Task: estimate the r2SCAN result for Hf6PdRhCo2Cu2Al6 [P-6] (remark: doubtful: the average over energy may be far from the value at the Fermi level itself, and can even change the other way).
Answer: electronic density of states near the Fermi level (within about 0.4 eV) 0.363 states/eV per atom

Task: estimate the EAM (force field) result for Ni₂Mo [P6/mmm].
Answer: bulk modulus K 130 GPa

Q: What does SCAN+rVV10 give for the (10-10) surface of Hf2Zr7 [P-62m] (22.4 Å film)?
A: The work function is 4.3 eV.

Task: estimate the r2SCAN result for a neutral cobalt vacancy (site 2 of 4) in NiCo₈Zr₃ [Cm] (36-atom host supercell, chemical potentials taken from the elemental phases).
Answer: formation energy 2.0 eV

Q: What does LDA give for BiLa₂Te [I4₁/amd] (remark: doubtful: it includes the strain energy of another functional's geometry)?
A: The formation energy per atom is -1.3 eV atom⁻¹.

Task: estimate the PBEsol result for a neutral germanium vacancy (next to 2 Ge and 2 Sn) in ordered Sn₀.₂₅Ge₀.₇₅ [Cmcm] (32-atom supercell).
Answer: electronic density of states near the Fermi level (within about 0.4 eV) 0.241 states/eV per atom

Q: What does HSE06 give for a neutral arsenic antisite on the gallium site (site 3 of 6) in AlGa₆As₆Sb [R3m] (42-atom supercell)?
A: The computed largest energy gap near the Fermi level is 0.601 eV and the computed HOMO-LUMO gap is 0.601 eV.

Q: What does revTPSS give for ruthenium incorporated on the tungsten sublattice in tungsten digermanide [I4/mmm] (1-in-9 replacement)?
A: The electronic density of states near the Fermi level (within about 0.4 eV) is 0.286 states/eV per atom.

In the lab, TlTi3C (Pm-3m) shows a = 4.209 Å (cubic antiperovskite).
Task: estimate the r2SCAN result for antiperovskite TlTi₃C.
Answer: cell parameter a 4.240 Å, crystallographic density Dx 7.841 g/cc, ⟨dNN⟩ 2.296 Å and average distance from Tl to its 12 nearest neighbors 2.998 Å

Task: estimate the r2SCAN result for a neutral rhodium antisite on the manganese site in SnRhMnTi [F-43m] (32-atom supercell) (remark: doubtful: the moment doesn't fit the electron count, so bands are partly filled on this k-mesh).
Answer: total magnetic moment per cell 15.48 μ_B and largest atomic spin magnetic moment 2.972 μ_B

Q: What does HSE06 give for Al₂NiLu (0 0 1) [Cmcm] (16.9 Å thick film) (remark: doubtful: the k-mesh, or the interpolation on it, may be too coarse)?
A: The work function is 4.0 eV.

Q: What does PBEsol give for scandium incorporated on the lanthanum sublattice in TaLaSr₂O₆ [P2₁/c] (1-in-4 replacement)?
A: The substitution energy is -0.7 eV.

Q: What does HISS give for SnIn₂Au₆ (1 0 0) [C2/m] (4.3 Å thick film)?
A: The electronic density of states near the Fermi level (within about 0.2 eV) is 0.288 states/eV per atom.

In experiments on undoped Ca3SiO (Imma), the band gap is 0.87 eV (powder, diffuse reflectance).
Task: estimate the HSE06 result for indium incorporated on the calcium sublattice (11-fold site) in Ca₃SiO [Imma] (1-in-18 replacement) (remark: doubtful: a hybrid seldom loses a moment, so this one has probably kept a false state from its start).
Answer: computed largest energy gap near the Fermi level 0.301 eV, computed HOMO-LUMO gap 0.000 eV, total magnetic moment per cell 0.000 μ_B and largest atomic spin magnetic moment 0.000 μ_B

Task: estimate the HSE06 result for KCeSe4 [P4/nbm].
Answer: net magnetic moment μ 0.2 Bohr magnetons per atom

Task: estimate the HSE06 result for C substituting for O (site 1 of 2) in Zr4O [R-3] (1 in 6).
Answer: electronic density of states near the Fermi level (within about 0.4 eV) 0.428 states/eV per atom

Q: What does r2SCAN give for GaAg₂Sr₂ (1 0 0) [C2/c] (10.0 Å thick film)?
A: The surface energy per unit area is 0.6 J m-2.

Task: estimate the PBEsol result for CuFe₄Hf₅ (1 0 1) [P4/mmm] (9.1 Å thick film).
Answer: work function 4.0 eV

Q: What does HISS+SOC give for PdPb₂Cl₆ (0 0 1) [P2₁/c] (8.1 Å thick film)?
A: The conduction band minimum below the vacuum level is 4.3 eV.

Task: estimate the PBEsol result for rhenium incorporated on the silicon sublattice in wurtz-stannite copper zinc silicon sulfide (1-in-4 replacement).
Answer: total magnetic moment per cell 1 μ_B and largest atomic spin magnetic moment 0.433 μ_B

Q: What does MACE-MPA-0 (machine-learned potential) give for NiRh₃Ru₄ (11-20) [P-6m2] (5.4 Å thick film)?
A: The surface energy per unit area is 2.8 J m-2.

Task: estimate the PBEsol result for Pd2AuSn4 [C2/m].
Answer: V/N 22 Å³/atom

Task: estimate the PBEsol result for a neutral rhodium vacancy in RhPdCaGe₂ [I-4m2] (25-atom supercell).
Answer: electronic density of states near the Fermi level (within about 0.4 eV) 0.478 states/eV per atom

Task: estimate the r2SCAN result for SrCoZnP [P4/nmm].
Answer: electronic density of states near the Fermi level (within about 0.2 eV) 0.438 states/eV per atom, spin polarization near EF 24.97 % and largest atomic spin magnetic moment 0.552 μ_B

Q: What does MGGAC give for dititanium carbide [I4₁/amd]?
A: The electronic density of states near the Fermi level (within about 0.4 eV) is 0.489 states/eV per atom.

Q: What does HSE12 give for Co3RuAg6Cu6 [Pm] (remark: doubtful: it includes the strain energy of another functional's geometry)?
A: The mixing energy relative to Co₂Ag₃Cu₃ and Ru₂Ag₃Cu₃ in the R-3m structure is -14.57 meV atom⁻¹.

Q: What does PBE0-1/3 give for a neutral S-on-Te antisite (site 3 of 3) in Ga8Te3SeS4 [P1] (32-atom cell)?
A: The computed largest energy gap near the Fermi level is 2.534 eV and the computed HOMO-LUMO gap is 2.534 eV.

Q: What does r2SCAN give for a neutral fluorine vacancy (next to 2 Ca, 8 F, 1 La and 1 Na) in LaCaNaF₆ [P3] (27-atom host supercell, chemical potentials taken from the elemental phases)?
A: The formation energy is 6.8 eV.

Q: What does HSE12s give for In₄AgRh₅ (1 1 0) [P4/mmm] (9.0 Å thick film) (remark: doubtful: it includes the strain energy of another functional's geometry)?
A: The surface energy per unit area is 1.4 J m-2.

Task: estimate the PBEsol result for Au₂C₃S₃ [P-1].
Answer: formation energy per atom 0.1 eV atom⁻¹

Q: What does r2SCAN give for AuNb₅ [P-1]?
A: The elastic Debye temperature θD is 285.9 K.

Task: estimate the optB86b-vdW result for Pt₃MnSr₂Si₄ [C222].
Answer: electronic density of states near the Fermi level (within about 0.4 eV) 0.537 states/eV per atom, spin polarization near EF -5.50 % and largest atomic spin magnetic moment 2.955 μ_B